Calculated properties

At the HSE06@PBE level, ordered Ga0.625Al0.375N (Cm) (Cm order with 50% unlike pairs) shows a calculated band gap Eg of 3.77 eV.
At the DFT-PBEsol level, Cd3SbAs (Cmme) shows a D(E) averaged from about 0.2 eV below to about 0.2 eV above EF of 0.272 states/eV per atom.
According to DFT-PBE, L21 Co2FeAl has an E_f of -0.36 eV per atom. Experimentally, Co2FeAl (alloy, Pm-3m) has a formation enthalpy of -90 kJ/mol (298 K, high-temperature direct synthesis calorimetry).
According to DFT (LDA), ordered NiS0.5Se0.5 (P4mm) has a D(E) averaged from about 0.2 eV below to about 0.2 eV above EF of 1.154 states/eV per atom and a Fermi-surface average of vF of 3.196 10⁵ m/s.
According to PET-OMAD-S+D3(BJ) (machine-learned potential), ordered GaSe0.75S0.25 (P3m1) has an E_f of -0.56 eV per atom.
At the PET-OMAD-S (machine-learned potential) level, In2SbBi (R3m) (+1.6% biaxial strain in the (0001) plane, other dimensions held) shows an elastic strain energy of 5.192 meV/atom and a half-trace of the in-plane stress tensor (compression negative) of 1.421 GPa.
At the DFT (LDA) level, FePd3B2 (Fmm2) (on the lattice of FeNi3B2) shows a calculated band gap Eg of 0.00 eV.
At the DFT (LDA) level, PbGe3Se4 (Pm) (-1.5% biaxial strain in the (001) plane) (remark: doubtful: the gap is so narrow that the bands may be inverted) shows a reciprocal of the direction-averaged inverse hole effective mass of 0.272 mₑ.